DFT results

1. triclinic Fe2PbP4O14 in P-1, No. 2: optB88-vdW (remark: not the ground state) calculated largest spacing between adjacent energy levels near the Fermi level 0.499 eV, calculated HOMO-LUMO energy gap ΔEHL 0.499 eV
2. monoclinic TiZrMg2N4 in P2/m, No. 10: HSE06 calculated largest spacing between adjacent energy levels near the Fermi level 1.559 eV, calculated HOMO-LUMO energy gap ΔEHL 1.559 eV
3. orthorhombic LuSBr in Pmmn, No. 59, As substituting for S, 1 out of 8: DD-r2SCANH (remark: doubtful) calculated largest spacing between adjacent energy levels near the Fermi level 2.007 eV
4. chalcopyrite ZnSiP2, Ru substituting for Si, 25% Ru doping: r2SCAN calculated largest spacing between adjacent energy levels near the Fermi level 0.376 eV, calculated HOMO-LUMO energy gap ΔEHL 0.376 eV [observed: undoped ZnSiP2 (chalcopyrite, I-42d): band gap 2.17 eV]
5. rhombohedral SnSb2Te4 in R-3m, No. 166, Ti substituting for Sb, 1 out of 8: HSE06 calculated largest spacing between adjacent energy levels near the Fermi level 0.558 eV, calculated HOMO-LUMO energy gap ΔEHL 0.558 eV, net μ_spin per cell 1 μB, largest local spin magnetic moment μ_spin 1.004 μB
6. rhombohedral RhScSr3O6 in R-3c, No. 167, La substituting for Sr, 1 out of 12: HSE06 calculated largest spacing between adjacent energy levels near the Fermi level 2.686 eV, calculated HOMO-LUMO energy gap ΔEHL 0.064 eV, net μ_spin per cell 1 μB, largest local spin magnetic moment μ_spin 0.374 μB
7. Ga3Al2As4Sb in Cm, neutral Ga vacancy (site 2 of 3), 30-atom cell: HSE06 calculated largest spacing between adjacent energy levels near the Fermi level 1.362 eV, calculated HOMO-LUMO energy gap ΔEHL 0.000 eV
8. Sn2TiO4 in P42/mbc: r2SCAN+rVV10 calculated largest spacing between adjacent energy levels near the Fermi level 1.178 eV, calculated HOMO-LUMO energy gap ΔEHL 1.178 eV [observed: band gap 1.5 eV (powder, surface photovoltage spectroscopy)]
9. monoclinic Zn4Cd4SSe7 in Pm, No. 6: evGW0@r2SCAN calculated largest spacing between adjacent energy levels near the Fermi level 1.869 eV, calculated HOMO-LUMO energy gap ΔEHL 1.869 eV
10. rhombohedral UY6O12 in R-3, No. 148, S substituting for O (4-fold site), 1 out of 24: SCAN0 calculated largest spacing between adjacent energy levels near the Fermi level 3.684 eV, calculated HOMO-LUMO energy gap ΔEHL 3.684 eV
11. rocksalt BaO, Si substituting for O, 12.5% Si doping: MVS calculated largest spacing between adjacent energy levels near the Fermi level 0.534 eV, calculated HOMO-LUMO energy gap ΔEHL 0.000 eV [observed: undoped BaO (rocksalt, Fm-3m): band gap 4.0 eV]
12. orthorhombic BiAg2O3 in Pnn2, No. 34: GW (G0W0@r2SCAN) (remark: doubtful) calculated largest spacing between adjacent energy levels near the Fermi level 1.528 eV [observed: band gap 1.25 eV (orthorhombic Pnn2, ceramic, spectroscopic ellipsometry)]
13. SrSiO3 in P-1, Ba substituting for Sr (site 3 of 3), 1 in 6: DD-PBE0 calculated largest spacing between adjacent energy levels near the Fermi level 8.104 eV, calculated HOMO-LUMO energy gap ΔEHL 8.104 eV
14. orthorhombic ordered Mg0.4Zn0.6S in Imm2, No. 44: HSE06 calculated largest spacing between adjacent energy levels near the Fermi level 3.704 eV, calculated HOMO-LUMO energy gap ΔEHL 3.704 eV
15. clinopyroxene MgGeO3, Sn substituting for Ge, 1 out of 8: HSE06 calculated largest spacing between adjacent energy levels near the Fermi level 4.305 eV, calculated HOMO-LUMO energy gap ΔEHL 4.305 eV [observed: undoped MgGeO3 (Pbca): optical gap 5.68 eV (polycrystal, 295 K, diffuse reflectance)]
16. monoclinic Zn2MgRb2Se4 in C2/m, No. 12: B3LYP calculated largest spacing between adjacent energy levels near the Fermi level 3.053 eV, calculated HOMO-LUMO energy gap ΔEHL 3.053 eV